Calculated properties

A Cd_{Au} center in NiAu₄Cu₂ (I4/mmm) (Cd doping level: 6.25%) was studied in HSE06, where its DOS near EF (about ±0.4 eV) equals 0.295 states/eV per atom.
Within HSE06, the (11-20) surface of BaZrO₃ (R-3c) (film 11.8 angstroms in thickness) is found to have a calculated Eg (direct) of 5.158 eV. As measured, bulk BaZrO3 (cubic perovskite, Pm-3m) has a smallest direct gap of 4.86 eV (UV-visible transmittance).
The (110) surface of SrSnO₃ (Cmcm) (film 6.1 angstroms in thickness) was studied in SevenNet-l3i5 (machine-learned potential), where its E_surf equals 0.91 J/m².
Ca₈Mg₂Rh (C2/m) was studied in PBEsol, where its mean atomic volume equals 32.5 Å³ per atom.
Within r2SCAN, the (11-20) surface of CoAuIn (P3m1) (4.4 Å film) (remark: doubtful) is found to have a work function of 4.40 eV.
Within r2SCAN+rVV10+SOC, a free-standing 2D crystal of RuS (P4/nmm) (1-layer-thick film) is found to have an enthalpy of formation of -0.36 eV per atom.
Within r2SCAN, a neutral Ba vacancy in BaB6 (Pm-3m) (56-atom cell) is found to have a mean radial displacement of the defect's first coordination shell (positive outward) of -0.020 Å and a maximum host-atom displacement Δr_max of 0.021 Å.
A free-standing 2D crystal of InSiTeS₂ was studied in PBEsol, where its valence band maximum below the vacuum level equals 5.80 eV.
Co₂Ni₇ (P-31m) was studied in r2SCAN, where its magnetic moment equals 0.97 μB/atom.
Within HISS, Ba substituting for Sr in SrCa2Zn2 (C2/m) (1 in 5) is found to have a DOS near EF (about ±0.4 eV) of 0.669 states/eV per atom.
Within r2SCAN+D3(BJ), a free-standing 2D crystal of V₂Se₃ (C2/m) (1-layer-thick film) is found to have a cleavage energy Ecl of 0.48 J/m².
A free-standing 2D crystal of Be₂H₃BO₅ (P1) (1-layer-thick film) was studied in r2SCAN+D3(BJ), where its enthalpy of formation equals -1.95 eV per atom.
Within PBEsol, a (100)-oriented slab of BaGa₃Al (thickness ~11 Å, Sn replacing the outermost Al atoms) (remark: doubtful) is found to have a DOS near EF (about ±0.2 eV) of 0.414 states/eV per atom.
Co8Sn (I4/mmm) was studied in LDA, where its calculated energy gap equals 0.00 eV.
Within TM, a Br_{O} center (2-fold site) in Ba₅V₅O₁₄ (P-3m1) (1 in every 14 substituted) (remark: doubtful: it includes the strain energy of another functional's geometry) is found to have a ΔE_sub of 3.16 eV.
Within HSE06, Ca substituting for Mg (site 2 of 2) in clinopyroxene MgGeO3 (C2/c) (1 in 8) (remark: doubtful: it includes the strain energy of another functional's geometry) is found to have a ΔE_sub of -0.53 eV.
Within r2SCAN, Na2LiIrCl6 (R3) is found to have a cell length a of 6.448 Å and a cell parameter along the c axis of 19.74 Å.
The (110) surface of Na4GaI5 (C2/m) (8.6 Å film) was studied in vdW-DF2, where its CBM depth below vacuum equals 2.43 eV.
The (110) surface of Pd₅Ag (P4/mmm) (film 11.7 angstroms in thickness) was studied in optB88-vdW, where its work function equals 5.18 eV.
Within vdW-DF-cx, a neutral V_{Ga} center (next to 2 N) in Ga₄Al₄N₅As₃ (Cm) (relative to the pure elements, supercell of 32 atoms) (remark: doubtful: it includes the strain energy of another functional's geometry) is found to have a defect formation energy of 0.18 eV.
Within HSE06, stannite-type Cu₂CdSiTe₄ is found to have a calculated maximum bandgap in the neighbourhood of the Fermi energy of 1.322 eV and a calculated HOMO-LUMO gap of 1.322 eV.
Within HSE06, the (10-10) surface of Mg₆MnGa₂ (P-62m) (film 13.9 angstroms in thickness) (remark: not the ground state) is found to have a magnetic moment of 0.47 μB/atom.
Within BEEF-vdW, the (11-20) surface of Ba₂AuO₂I (R-3m) (film 6.5 angstroms in thickness) is found to have a calculated energy gap of 1.67 eV.
Pd4Ge (Cmmm) was studied in OFR2, where its DOS near EF (about ±0.4 eV) equals 0.493 states/eV per atom.